Computed values

## antifluorite dirhodium phosphide
r²SCAN results
computed VBM–CBM gap: 0.00 eV
measured: band gap 0 eV (C1, a metal, no gap)

## ScAlN2, (110) film, about 8 Å thick ({100} on the underlying cubic axes), with Ga for the outermost Sc
HSEsol results
computed VBM–CBM gap: 2.29 eV

## ZnCu4 (No. 87), (110) facet, 8.2 Å thick
GGA-PBEsol results
computed VBM–CBM gap: 0.00 eV

## Cd12S9TeSe2 (P31m)
PBE0@PBE results
computed VBM–CBM gap: 2.04 eV

## In4Sb3P (P-43m)
GGA-PBEsol results
computed VBM–CBM gap: 0.00 eV

## In6As3SbP2 (No. 157)
PBEsol0 results
computed VBM–CBM gap: 1.37 eV

## gamma-gallium monoselenide, free-standing 2D crystal, 1 ML
r²SCAN results
computed VBM–CBM gap: 2.52 eV
measured: GaSe (R3m): band gap 3.0 eV (film, doped, 2 layers, 77 K, Scanning tunnelling spectroscopy)

## β-tin-type indium monoantimonide
LDA results
computed VBM–CBM gap: 0.00 eV
measured: InSb (sphalerite, F-43m): band gap 0.17 eV (300 K, direct)

## LiAlS2 (R3m)
SCAN results
computed VBM–CBM gap: 2.06 eV

## Ga2SeS, free-standing 2D crystal
LDA results
computed VBM–CBM gap: 2.39 eV

## LiOsO3 (lithium osmate) (No. 167)
r2SCAN+rVV10 results
computed VBM–CBM gap: 0.00 eV

## MoWS4 (No. 8)
HSE06@PBE results
computed VBM–CBM gap: 1.41 eV
measured: MoWS4 (alloy, P63/mmc): band gap 1.4 eV (photoluminescence at ambient conditions)